Computed values

Nb3V3Ir2 (R32) / r2SCAN meta-GGA / electric field gradient V_zz at Ir: -0.22 ×10²¹ V/m² / η of the EFG at Ir: 0.00 / unsigned quadrupole coupling constant (QCC) of Ir: 4.26 MHz / position of the highest-frequency peak in the iridium NQR spectrum: 2.13 MHz
TiAu2 (I4/mmm, #139) / r2SCAN + SOC / MCA constant: 0.93 MJ/m³ / anisotropy energy E_ani: 0.29 meV per magnetic atom
MnFe4Zn (P-3m1, #164) / r2SCAN + SOC / MCA constant: -0.47 MJ/m³ / anisotropy energy E_ani: -0.043 meV per magnetic atom
TaFe4 (I4/m) / r2SCAN + SOC / μ_orb of Ta (spins ∥ c): -0.029 Bohr magnetons / Fe orbital moment for magnetization along the a axis: 0.061 Bohr magnetons
CuHg2BS4 (I-4, #82) / r2SCAN meta-GGA / 298 K rms displacement ⟨u_c²⟩^(1/2) of sulfur atoms: 0.103 Å / u_rms of S perpendicular to c at 298 K: 0.096 Å
ScAu2Zn3 (P6/mmm, #191), 197Au Mössbauer effect / r2SCAN meta-GGA / Mössbauer quadrupole splitting of gold: -0.53 mm/s / electric field gradient V_zz at Au: -5.00 ×10²¹ V/m² / η of the EFG at Au: 0.00
IrAgZn4 (C2/m, #12), 193Ir Mössbauer effect / r2SCAN meta-GGA / Mössbauer quadrupole splitting of iridium: 2.63 mm/s / electric field gradient V_zz at Ir: 15.0 ×10²¹ V/m² / η of the EFG at Ir: 0.93
Ga4SbAs3 (P-43m), interstitial H / r2SCAN+rVV10 with HSE06 band edges (remark: further charges may be stable) / charge-state transition level (-1/+1) referenced to the VBM: 0.51 eV / charge-state transition level (-1/+1) under the CBM: 0.32 eV
V2TeSe3 (Pm, #6) / r2SCAN + SOC / MCA constant: 0.052 MJ/m³ / anisotropy energy E_ani: 0.021 meV per magnetic atom
CaBi2Ta2O9 (calcium bismuth tantalate) (Cmc21, #36), Ca antisite on the Bi site (Ca(Bi)), in the growth regime where the defect forms most readily / r2SCAN with HSE06 band edges / defect formation enthalpy with the Fermi energy at midgap: 0.19 eV
Rb3U2S7 (C2/m, #12) / r2SCAN+rVV10 / μ_0M_s: 0.034 T
delafossite copper(I) ferrite / HSE06 hybrid DFT / volume per atom: 11.4 Å3/atom; vs experiment: volume = 11.41 Å³/atom (diffraction)
Mo2Se3S (P3m1, #156) / HSE06 + SOC / thermopower S (undoped, c direction, 600 K): 488 μV K⁻¹ / thermopower S (undoped, c direction, 900 K): -124 μV K⁻¹
TlFe(PO4)2 (C2/m, #12) / r2SCAN + SOC / anisotropy energy E_ani: 0.14 meV per magnetic atom
BaAu4Ge3 (P4/mmm, #123), 197Au Mössbauer effect / r2SCAN meta-GGA / Mössbauer quadrupole splitting of gold: 1.00 mm/s / electric field gradient V_zz at Au: 9.41 ×10²¹ V/m² / η of the EFG at Au: 0.15
HfS3/BiOI bilayer / r2SCAN+rVV10 with HSE06 band edges (remark: this method failed a lab check: barrier for holes) / valence-band edge of BiOI above that of HfS3: -0.223 eV
Y3AuTe2 (Fddd, #70), 197Au Mössbauer effect / r2SCAN+rVV10 / Mössbauer quadrupole splitting of gold: -0.63 mm/s / electric field gradient V_zz at Au: -5.71 ×10²¹ V/m² / η of the EFG at Au: 0.46
germanium-I, Ti in an interstitial position (Ti(i)) / r2SCAN with HSE06 band edges / charge-state transition level (+1/+2) referenced to the VBM: 0.12 eV / charge-state transition level (+1/+2) under the CBM: 0.64 eV
V2Ru5AlB2 (P4/mbm, #127) / r2SCAN meta-GGA / θ_CW: 82 K / highest magnon speed: 17 km s⁻¹
Th2O(PO4)2 (dithorium oxide phosphate) (Cmce, #64), temp. 300 K / r2SCAN meta-GGA / percentage contribution of four-phonon processes to the scattering of heat-carrying phonons: 13 / percentage of κ_lat carried by phonon coherences: 10
CrTiN2 (R-3m, #166) / r2SCAN + SOC / μ_orb of Cr (spins ∥ c): -0.016 Bohr magnetons / Cr orbital moment for magnetization along the a axis: -0.019 Bohr magnetons
Pd2IrTe6 (P-31m, #162) / r2SCAN+rVV10 / electric field gradient V_zz at Ir: 7.43 ×10²¹ V/m² / η of the EFG at Ir: 0.00
Rb2P3 (Fddd, #70) / r2SCAN+rVV10 shifted to the HSE06 gap / linear absorption coefficient (direct transitions, 589 nm): 21 per μm
Sr2IrPt3Sn4 (P-4m2, #115) / r2SCAN meta-GGA / unsigned quadrupole coupling constant (QCC) of Ir: 128 MHz / position of the highest-frequency peak in the iridium NQR spectrum: 64.1 MHz
La6CoRu2Au (R3, #146), 197Au Mössbauer effect / r2SCAN meta-GGA / Mössbauer quadrupole splitting of gold: -2.31 mm/s / electric field gradient V_zz at Au: -21.8 ×10²¹ V/m² / η of the EFG at Au: 0.00
Ag3PdF6 (Fmmm, #69) / r2SCAN shifted to the HSE06 gap / linear absorption coefficient (direct transitions, 589 nm): 39 per μm
MgVRhIr (P4mm, #99), 193Ir Mössbauer effect / r2SCAN meta-GGA / Mössbauer quadrupole splitting of iridium: 2.32 mm/s / electric field gradient V_zz at Ir: 15.0 ×10²¹ V/m² / η of the EFG at Ir: 0.00
In0.3125Al0.6875N/In0.375Ga0.625N on In0.1875Ga0.8125N(0001) / HSE06 + SOC (remark: this method failed a lab check: barrier for holes) / valence-band edge of In0.3125Al0.6875N above that of In0.375Ga0.625N: -0.490 eV
GeO (germanous oxide) (P212121, #19) / r2SCAN meta-GGA / rms vibrational amplitude of Ge in the a direction at 298 K: 0.105 Å / RMS atomic displacement (Ge, b axis, 298 K): 0.113 Å / 298 K rms displacement ⟨u_c²⟩^(1/2) of germanium atoms: 0.093 Å / rms vibrational amplitude of O in the a direction at 298 K: 0.118 Å / RMS atomic displacement (O, b axis, 298 K): 0.114 Å / 298 K rms displacement ⟨u_c²⟩^(1/2) of oxygen atoms: 0.098 Å
α-quartz silicon(IV) oxide, migration of the F(O)–v(O) pair, 1+ charge state / r2SCAN meta-GGA (remark: With closed shells: r2SCAN's barrier changed by +0.31 eV from the smaller supercell to the larger, so it may not be converged in the cell's size; With closed shells: The r2SCAN search in 72 sites also met a path whose top is at only about 4.1 eV; only the highest hops were relaxed with spin polarisation) / migration barrier at least along [1 1 0]: 4.58 eV / energy at the top of the highest solute-atom jump: 4.18 eV
HfGe2 on InGaAs2(001) / r2SCAN with HSE06 band edges (remark: this method failed a lab check: a barrier's change between two contacts on one III–V crystal; this method failed a lab check: a barrier's change between two nitrides or other such compounds on Si or Ge) / electron Schottky barrier: 0.02 eV / hole Schottky barrier: 0.50 eV
Li3Mg2ReO6 (C2/m, #12) / r2SCAN shifted to the HSE06 gap / linear absorption coefficient (direct transitions, 589 nm): 15 per μm